Compound, Symmetry, Functional, Computed band gap Eg [eV], lab value
cubic perovskite strontium ferrate(IV), "Pm3̄m, no. 221", optB88-vdW, 0.00, "SrFeO3 (Pm-3m): band gap = 0.0 eV (film, ellipsometry)"
SrRh₂SiGe, "Cm, no. 8", HISS, 0.00, -